According to r2SCAN, AuSbTe2 (space group R3m) (remark: doubtful: it includes the strain energy of another functional's geometry) has a formation energy per atom of -0.03 eV/atom. At the r2SCAN+D3(BJ) level, HgGaSSe (space group P-6m2) shows a mean atomic volume of 26.6 A^3/atom. At the PBEsol level, TiHfSr2O6 (space group Pmm2) (-1.2% biaxial strain in the (001) plane) shows a strain energy of 4.170 meV atom⁻¹ and a ⟨σ_∥⟩ (tension positive) of -4.081 GPa. According to PBEsol, ordered In0.8Ga0.2P (space group Imm2) (+3% uniaxial strain along [001], other dimensions held) has a nearest-neighbor distance averaged over all atoms of 2.494 angstrom, a smallest first-neighbour distance of indium of 2.552 angstrom and a longest In bond length in the first coordination shell of 2.579 angstrom. At the PBE level, TiSrO3 (space group P4mm) (+1.6% biaxial strain in the (001) plane) (remark: doubtful: the cell's symmetry or starting geometry may have kept it from a lower structure; without LO-TO splitting) shows a highest Γ-point phonon frequency of 515 cm-1. When unstrained TiSrO3 (cubic perovskite, Pm-3m) is measured, the highest zone-centre phonon is 544 cm⁻¹ (single crystal, 300 K, infrared ellipsometry). According to r2SCAN, Pb3Sn2Si3 (space group Pm) has a Pb-site bond length averaged over the 4 nearest neighbours of 2.861 angstrom. According to PBE, Co6MgSi6 (space group P6/mmm) has a D(E) averaged from about 0.4 eV below to about 0.4 eV above E_F of 0.463 states/eV per atom. According to TPSS, KNiPS4 (space group P42/mnm) (+2% biaxial strain in the (001) plane) (remark: doubtful) has a directional harmonic mean hole mass ⟨1/m_h*⟩⁻¹ of 4.697 m0. According to PBE, GaAgO2 (space group Cmmm) has a theoretical density of 5.706 g/cm^3, a nearest-neighbor distance averaged over all atoms of 2.000 angstrom, a lattice parameter a of 7.989 angstrom, a b-axis lattice constant of 9.798 angstrom, a unit cell dimension c of 3.117 angstrom and an Ag-site bond length averaged over the 4 nearest neighbours of 2.381 angstrom. At the SevenNet-0 (machine-learned potential) level, PtCo4Fe5 (space group P4/mmm) (remark: doubtful: it relaxed to a cell whose proportions differ from the given one's by over 8%) shows a mean atomic volume of 11.8 A^3/atom. According to EAM (force field), Pd (space group Fm-3m) has a bulk modulus of 195 GPa. In the lab, it shows a bulk modulus of 180.8 GPa (fcc). According to EAM (force field), Cu5Ta2Ti3 (space group P3m1) has a lowest ω_opt(Γ) (< 0 if imaginary) of -26.05 cm-1. At the PBE level, zinc blende LiCl shows a ΔE relative to the B1 phase of -19.97 meV atom⁻¹. At the PBE+U level, Sr2LaFe4O8 (space group Cmmm) shows a magnetization M of 0.07 Bohr magnetons per atom. At the r2SCAN+rVV10 level, ordered AlSe0.5S0.5 (space group P-6m2) shows a directional harmonic mean hole mass ⟨1/m_h*⟩⁻¹ of 0.587 m0. At the LDA (VWN) level, Pt2PdFe (space group P4/mmm) (on the lattice of FePdNi2) (remark: doubtful) shows a mean Fermi velocity ⟨v_F⟩ of 3.063 10⁵ m/s. At the PET-OMAD-S+D3(BJ) (machine-learned potential) level, CaCuP (space group P-62m) shows a mean atomic volume of 15.9 A^3/atom. At the SCC-DFTB (tight binding) level, hcp Ag (space group P6_3/mmc) (+1% uniaxial strain along [0001]) shows a mean atomic volume of 19.3 A^3/atom. In experiments on unstrained Ag (P63/mmc), the volume is 17.81 Å³/atom (diffraction). At the PET-OMat-S (machine-learned potential) level, HfTiO4 (space group Pmmm) (+6.75% shear strain between [100] and [001]) shows a strain energy of 16.72 meV atom⁻¹ and a τ of 6.740 GPa. According to PBE, WTiLi2O6 (space group R3) has a lattice parameter a of 5.111 angstrom, a unit cell dimension c of 13.71 angstrom, a theoretical density of 5.486 g/cm^3 and a nearest-neighbor distance averaged over all atoms of 1.891 angstrom. According to PET-OMat-S (machine-learned potential), 3C-SiC (-0.5% biaxial strain in the (001) plane) has a strain energy of 0.717 meV atom⁻¹ and a ⟨σ_∥⟩ (tension positive) of -2.191 GPa. According to vdW-DF-cx, Li3SbO4 (space group I4/mmm) (+2.4% biaxial strain in the (001) plane) has a mean atomic volume of 9.9 A^3/atom. In experiments on unstrained Li3SbO4 (P2/c), the volume is 9.49 Å³/atom (293 K, diffraction). At the PBEsol level, Hf2Ti2CrC5 (space group R-3m) (-2% biaxial strain in the (0001) plane) shows a D(E) averaged from about 0.2 eV below to about 0.2 eV above E_F of 0.242 states/eV per atom, a strain energy of 15.51 meV atom⁻¹ and a ⟨σ_∥⟩ (tension positive) of -11.96 GPa. According to PBE, TiVGe2 (space group Immm) has a formation energy per atom of -0.29 eV/atom. According to PBE+D3(BJ), SnZrHfS6 (space group P3m1) (+1% biaxial strain in the (0001) plane) has a mean atomic volume of 22.2 A^3/atom. At the GFN1-xTB (tight binding) level, MoW2S5Se (space group Cm) (-2% uniaxial strain along [010]) shows a theoretical direct band gap of 2.180 eV. According to RPBE, Al2PtCo (space group P4/mmm) (+1% biaxial strain in the (001) plane) has a magnetization M of 0.19 Bohr magnetons per atom. At the PET-MAD-S 1.6 (machine-learned potential) level, TaAs (space group P-62m) shows a stiffness matrix element C44 of 75.82 GPa, a VRH Poisson's ratio of 0.382, a speed of sound (longitudinal, polycrystalline) of 3.973 km/s, an isotropic aggregate V_S of 1.734 km/s and a Θ_D (elastic) of 214.6 K. According to PBE, alpha-Ti3Au (space group Pm-3m) has a mean atomic volume of 16.9 A^3/atom. As measured, it has a volume of 17.83 Å³/atom (diffraction). At the GLLB-SC level, NaI (space group Fm-3m) shows a CBM effective mass of 0.31 m0. According to PET-OMat-S (machine-learned potential), VW3Ge2Si6 (space group Cm) (-1% biaxial strain in the (100) plane) has a mean atomic volume of 13.7 A^3/atom. According to PBE, FeTi2ScO6 (space group R3) has a magnetization M of 0.30 Bohr magnetons per atom.